According to vdW-DF3-opt2, AlAs$_2$In$_2$P (Cm) has a formation energy of -0.30 eV per atom.
According to MACE-MPA-0 (machine-learned potential), Br$_5$In$_3$Na$_2$ (C2/m) has a polycrystalline shear modulus in the Voigt-Reuss-Hill approximation of 6.77 GPa, an E$_{Hill}$ of 17.67 GPa, a Poisson's ratio ν$_H$ in the Hill approximation of 0.306, a longitudinal wave velocity of the polycrystalline aggregate of 2.515 km s⁻¹, a polycrystalline shear wave velocity of 1.330 km s⁻¹ and a Debye temperature from elastic wave velocities of 136.2 K.
According to GGA-PBEsol, Rb2PdF2Cl2 (Pmm2) has a m$_e$* of 1.47 m0.
According to optB88-vdW, fluorine (P2$_1$/c) has a minimum optical phonon frequency ω$_{min}$ at the Γ point (imaginary modes negative) of 93.67 cm-1.
According to HSE06+D3(BJ), S$_4$Se$_2$Sn$_2$Zr (P3m1) (at 1 GPa) has a theoretical bandgap of 1.12 eV.
According to PET-OMat-S (machine-learned potential), CaNi$_4$P$_2$Si (P4/mmm) has a K$_0$ of 130 GPa.
At the PET-OMAD-S (machine-learned potential) level, rhombohedral germanium selenide shows an average volume per atom of 22.0 Å3/atom. Experimentally, GeSe (Pnma) has a volume of 22.57 Å³/atom (diffraction).
At the MACE-MPA-0 (machine-learned potential) level, Cd$_2$MnS$_3$ (P6$_3$mc) (remark: not the ground state) shows a formation energy of -0.62 eV per atom.
At the r2SCAN+SOC level, TiW (Fd$\bar{3}$m) (remark: doubtful) shows an average Fermi velocity of 4.070 10⁵ m/s.
According to r²SCAN, Mo2WAl (Fm-3m) (on the lattice of Ti2WAl) has an intrinsic resistivity at 300 K of 22.5 micro-ohm cm.
At the PET-OMat-S (machine-learned potential) level, AuInSc$_2$ (P4/mmm) (at 2 GPa) shows an average volume per atom of 20.8 Å3/atom.
According to MACE-MPA-0+D3(BJ) (machine-learned potential), Ag$_2$InO$_4$Sc (P$\bar{3}$m1) has a K$_0$ of 113 GPa.
According to r2SCAN+rVV10, BaMgOPo (P6$_3$mc) has a m$_e$* of 0.20 m0.
According to OFR2, F$_6$PdPt (R$\bar{3}$) (+1% uniaxial strain along [0001]) has an average volume per atom of 12.9 Å3/atom. Measurements on unstrained F6PdPt (R-3) find a volume of 13.11 Å³/atom (diffraction).
According to HSE06, AgAl$_2$ClO$_3$ (Cm) has a theoretical minimum vertical band gap of 3.367 eV, a directionally averaged hole effective mass (harmonic mean) of 1.283 m0, a polycrystalline shear modulus in the Voigt-Reuss-Hill approximation of 19.55 GPa, an E$_{Hill}$ of 53.52 GPa, a Poisson's ratio ν$_H$ in the Hill approximation of 0.369 and a longitudinal wave velocity of the polycrystalline aggregate of 4.905 km s⁻¹.
At the OFR2 level, TiNbVW (F-43m) (at 1.5 GPa) shows an electronic density of states near the Fermi level (within about 0.2 eV) of 1.650 states/eV per atom and an average Fermi velocity of 3.797 10⁵ m/s.
According to rVV10, chromium silicon telluride (R$\bar{3}$) (+2.4% uniaxial strain along [1-100], other dimensions held) has a minimum optical phonon frequency ω$_{min}$ at the Γ point (imaginary modes negative) of 73.66 cm-1.
At the GGA-PBEsol level, CuFeS (P4/nmm) shows an average volume per atom of 12.6 Å3/atom.
At the PET-OMat-S (machine-learned potential) level, Mo$_2$Si$_4$TaTi (Pmm2) shows a minimum optical phonon frequency ω$_{min}$ at the Γ point (imaginary modes negative) of 56.29 cm-1.
According to HSE06+D3(BJ), Bi4Se4I3Cl (Cm) has a theoretical minimum vertical band gap of 1.924 eV.
At the GGA-PBEsol level, BeCd$_4$Te$_5$ (I$\bar{4}$) (at 2 GPa) shows an average volume per atom of 30.0 Å3/atom.
According to HSEsol, HfO$_4$ScTi$_2$ (P2/m) has a theoretical bandgap of 0.00 eV.
At the MGGAC level, BaO$_6$SSe (R3) shows a theoretical bandgap of 5.07 eV.
According to revM11, Ca$_2$O$_4$Pt (Pbam) has a theoretical bandgap of 8.43 eV.